Calculations on TlNiO₃ in No. 62 with r2SCAN yield a calculated band gap of 0.00 eV.
With HSE06, we obtain for SnP₂S₆ in No. 146 a calculated band gap of 2.03 eV. Experiment gives it a band gap of 2.3 eV (layered rhombohedral R3, single crystal, UV-Vis-NIR transmission).
With HSE06, we obtain for CaS2O6 in R-3m a calculated band gap of 7.29 eV.
Calculations on Sr₂CoSbO₆ in No. 148 (spin-paired calculation) with r2SCAN yield a calculated band gap of 0.75 eV.